| Compound | Symmetry | Case | Theory | Remark | Result | experiment |
|---|---|---|---|---|---|---|
| MnSiB | I4mm, tetragonal | (211) face, no spin | DFT-r2SCAN | may be polar | γ_surf 2.36 J/m^2 | - |
| MoNiB | Pnma, orthorhombic | - | r2SCAN, with independent particles | - | thin-film extinction coefficient (k) at λ = 365 nm 3.06; index of refraction of the film at 365 nm 2.88 | - |
| trithallium phosphate (Tl3PO4) | P63, hexagonal | (11-20) face | DFT-r2SCAN | - | γ_surf 0.19 J/m^2 | - |
| PbSnS2 | P21/m, monoclinic | temperature: 300 | r2SCAN+rVV10 | - | largest eigenvalue of κ_lat (r2SCAN, phonon BTE, T = 300 K) 2.65 W/(m·K); isotope-pure κ_ph at T = 300 K, averaged over directions (BTE, r2SCAN) 1.77 W/(m·K); relative weight of four-phonon processes in the scattering of heat-conducting phonons at 300 K (r2SCAN Boltzmann transport) 9.0 %; phonon mean free path at 50% cumulative lattice thermal conductivity at 300 K (BTE, r2SCAN) 11.4 nm; r2SCAN phonon thermal conductivity in the a direction at 300 K from Boltzmann transport theory 0.88 W/(m·K); κ_ph(300 K) parallel to b from the Peierls–Boltzmann equation at the r²SCAN level 2.65 W/(m·K) | PbSnS2 (alloy, Pnma): thermal conductivity = 1.16 W/(m K) (in the basal plane, 295 K) |
| Pr4BiPdTe3 | R3m, rhombohedral | - | r2SCAN+rVV10, for the best-conducting or the mean polarisation | above a zero of ε1 at 1.49 eV that is too damped to count | lowest plasmon energy (best-conducting or mean polarization) 13.97 eV | - |
| GeSb4Te6I2 | C2221, orthorhombic | - | DFT-r2SCAN | - | bulk elastic modulus 20 GPa | - |
| Ba2ZrTe2Se2 | Pbam, orthorhombic | (111) face | r2SCAN+rVV10 | - | γ_surf 0.55 J/m^2 | - |
| LuAgMg4S6 | Fddd | temperature: 300 | Boltzmann equation in PET-MAD, on a structure that the potential relaxed and DFT didn't | - | 4ph share of the total scattering rate of heat-carrying phonons at 300 K (phonon BTE with an ML potential) 13.0 %; MLIP-BTE mean free path Λ_50 at 50% thermal conductivity accumulation at 300 K 12.2 nm; phonon thermal conductivity along a at 300 K from the BTE with MLIP force constants 1.58 W/(m·K); phononic thermal conductivity κ_ph parallel to the crystallographic b axis at 300 K from the BTE with a machine learning potential (MLP) 1.20 W/(m·K); c-axis lattice thermal conductivity at 300 K from the Boltzmann transport equation with a machine-learned potential 1.68 W/(m·K) | - |
| Sc3BeB3S | P3m1, trigonal | - | DFT-r2SCAN | - | computed band-gap energy 0.00 eV | - |
| strontium zincate (SrZnO2) | Pnma, orthorhombic | - | r2SCAN+rVV10 | - | net magnetic moment μ 0.00 μ_B/atom | - |
| silver monoiodide-IV | - | - | optB86b-vdW | - | ρ 6.31 g cm⁻³; signed distance to the hull of all other phases (positive above) -69 meV/atom | AgI (iodyrite, P63mc): density = 5.68 g/cm³ |
| KRh2VO6 | Cmc21, orthorhombic | - | r2SCAN+U | - | ρ 4.42 g cm⁻³; signed distance to the hull of all other phases (positive above) 99 meV/atom | - |
| Na2MnGeF6 | R3, rhombohedral | - | r2SCAN+U | - | modulus of elasticity in shear 14 GPa; E-modulus 39 GPa | - |
| KBaCuO3 | Pbca | (111) surface | r2SCAN+U | - | ionisation energy 3.17 eV | - |
| Al3SiCN3 | Pmn21, orthorhombic | temperature: 300 | Boltzmann equation in the hybrid HSE06 | - | HSE06 lattice thermal conductivity κ_lat at 300 K, averaged over x, y and z 180.6 W/(m·K); LTC in the most thermally resistive direction at 300 K from the phonon Boltzmann equation at the HSE06 level 177.19 W/(m·K); κ_L anisotropy (max/min) at 300 K from the HSE06 phonon BTE 1.03; mean relative phonon linewidth at 300 K (BTE, HSE06) 0.22 %; wave-like tunneling fraction of κ_L at 300 K from the Boltzmann transport equation with HSE06 0.19 % | - |
| MgAl2Se4 | I-4, tetragonal | - | r2SCAN+rVV10 | - | net magnetic moment μ 0.00 μ_B/atom | - |
| AgGa2Si2As5 | C2, monoclinic | temperature: 300, grain: 50 | DFT-r2SCAN | - | lattice thermal conductivity along the c axis at 300 K (BTE, r2SCAN) 8.36 W/(m·K); ratio of polycrystalline to single-crystal lattice thermal conductivity for 50 nm grains at 300 K in r2SCAN 29 % | - |
| YNbB4 | Pbam, orthorhombic | - | DFT-r2SCAN | - | bulk elastic modulus 209 GPa | - |
| Cu3Co4AuO8 | P-6m2, hexagonal | temperature: 300 | r2SCAN+U | - | largest principal value of the r2SCAN+U BTE lattice thermal conductivity tensor at 300 K 88.98 W/(m·K); κ_l,avg (300 K, isotopically pure, BTE, r²SCAN+U) 74.76 W/(m·K); Γ_4ph/Γ_total of heat-carrying phonons at 300 K (r2SCAN+U, BTE) 6.4 %; r2SCAN+U BTE phonon MFP at 50% thermal conductivity accumulation at 300 K 89.7 nm; κ_L along a at 300 K (BTE, r2SCAN+U) 88.98 W/(m·K); lattice contribution to the thermal conductivity along b at 300 K (Peierls–Boltzmann equation, r2SCAN with a Hubbard U correction) 88.98 W/(m·K) | - |
| Al2GeV2O10 | Cmcm, orthorhombic | - | r2SCAN+U | - | net magnetic moment μ 0.00 μ_B/atom | - |
| Zn4H2SeBr4 | Cmc21 | - | DFT-HSE06 | - | computed minimum direct energy gap 4.33 eV; computed band gap with SOC 4.17 eV; ρ 3.58 g cm⁻³; signed distance to the hull of all other phases (positive above) 53 meV/atom | - |
| Cs2Hf2Ge3Ta2O16 | Cmm2, orthorhombic | - | r2SCANh | - | electronic dielectric constant 2.44; lowest zone-center optical phonon frequency 30 1/cm; highest Γ-point phonon frequency including LO–TO splitting 923 1/cm | - |
| Cu9Cd3GeSb3Se13 | R3, rhombohedral | temperature: 300 | Boltzmann equation in r2SCAN | - | average phonon linewidth-to-frequency ratio at 300 K from the Boltzmann transport equation with r2SCAN 15.34 % | - |
| ordered Hg0.75Zn0.25S | P-43m, cubic | - | r2SCAN+rVV10 | - | modulus of elasticity in shear 17 GPa; E-modulus 46 GPa | - |